DFT results

NiHf₃Ge₂ (No. 62), (100) facet, slab thickness = 15.9 Å by GGA-PBEsol => electron work function 4.30 eV
Co₅Zr₄Sc (No. 123), (101) facet, slab thickness = 9.2 Å by GGA-PBEsol => electron work function 3.83 eV
RuB₂, (110)-oriented slab, ~7 Å thick, outermost B replaced by P by rMGGAC => electron work function 5.17 eV
CuCaAs (No. 189), (101̄0) facet, slab thickness = 17.5 Å by r2SCAN+D4 (remark: doubtful) => electron work function 2.37 eV
GaFe₆ (No. 166), (0001) facet, slab thickness = 5.7 Å by r²SCAN => electron work function 3.84 eV
Eu (No. 194), (101̄0) facet, slab thickness = 9.9 Å by HSE => electron work function 2.92 eV [experimental value: Eu (bcc, Im-3m): work function = 2.5 eV (photoemission)]
CaRuAsF (P4/nmm), (100) surface, 12.1 Å film by r²SCAN => electron work function 3.82 eV
ZnAg₄Ca₅ (No. 123), (101) facet, slab thickness = 14.3 Å by HSEsol => electron work function 3.25 eV
ZrTa8Nb2, (001) film, about 7 Å thick (on the ordered crystal's own axes), with Hf for the outermost Ta by HISS => electron work function 3.62 eV
LaAgInGa (F-43m), (110) surface, 10.0 Å film by WC => electron work function 3.30 eV
Nb₂Ta₄C₅ (No. 12), (110) facet, slab thickness = 4.5 Å by HSE => electron work function 3.54 eV
Al₂CuPd (No. 225), (110) facet, slab thickness = 10.6 Å by r²SCAN => electron work function 4.76 eV
Ag₂AuBa₄ (No. 12), (010) facet, slab thickness = 12.0 Å by r²SCAN => electron work function 2.45 eV
Ti2Nb2CN3 (C2/m), (010) surface, 7.6 Å film by HSE => electron work function 3.18 eV
Al₃AgY₄ (No. 123), (110) facet, slab thickness = 10.0 Å by r²SCAN => electron work function 3.33 eV
Sn₂NiCu₂Au (No. 12), (100) facet, slab thickness = 19.5 Å by GGA-PBEsol => electron work function 4.54 eV
Au8Ag3, (100) film, about 13 Å thick ({510} on the underlying cubic axes), with Hg for the outermost Au by GGA-PBEsol => electron work function 4.72 eV
PtIrGe₂ (No. 11), (001) facet, slab thickness = 6.2 Å by r²SCAN => electron work function 4.60 eV
ZrSc₂N₃, (001)-oriented slab, ~10 Å slab cut parallel to {110} of the cubic parent structure, with Y occupying the outermost Sc sites by GGA-PBEsol => electron work function 2.85 eV
MnCu₄Te₄ (No. 121), (001) facet, slab thickness = 5.9 Å by GGA-PBEsol => electron work function 4.60 eV
Nb2WCN2 (P-6m2), (11-20) surface, 8.8 Å film by GGA-PBEsol => electron work function 4.30 eV
AgCu4Al2 (I4/mmm), (100) surface, 4.5 Å film by r2SCAN+D3(BJ)-ATM => electron work function 4.19 eV
TiTaSn (I4/mmm), (001) surface, 21.9 Å film by r2SCAN+SOC => electron work function 4.08 eV
ZrAl2Si (I4/mmm), (100) surface, 3.8 Å film by MS-PBEl => electron work function 4.37 eV
CoFeSrSi₂ (No. 119), (100) facet, slab thickness = 9.9 Å by GGA-PBEsol => electron work function 3.80 eV
Sc2IrCo (Fm-3m), (110) surface, 4.4 Å film by HSE (remark: doubtful) => electron work function 3.30 eV
AlPtCa (No. 57), (010) facet, slab thickness = 7.5 Å by HSE => electron work function 3.21 eV
MoRuGe4 (P21/m), (100) surface, 12.6 Å film by r²SCAN => electron work function 4.66 eV
BiSnInMg, (110)-oriented slab, about 7 Å thick, orientation given in the ordered crystal's axes, with thallium in place of the outermost indium by HSE03 (remark: doubtful: this k-mesh is coarse for a metal) => electron work function 3.95 eV
PtLaGe₂ (No. 63), (001) facet, slab thickness = 6.6 Å by r2SCAN+SOC => electron work function 3.83 eV
Pd₂SrBaP₂ (No. 164), (112̄0) facet, slab thickness = 6.2 Å by mBEEF => electron work function 3.07 eV
monoclinic V₆C₅ (No. 12), (110) facet, slab thickness = 4.2 Å by r²SCAN => electron work function 3.30 eV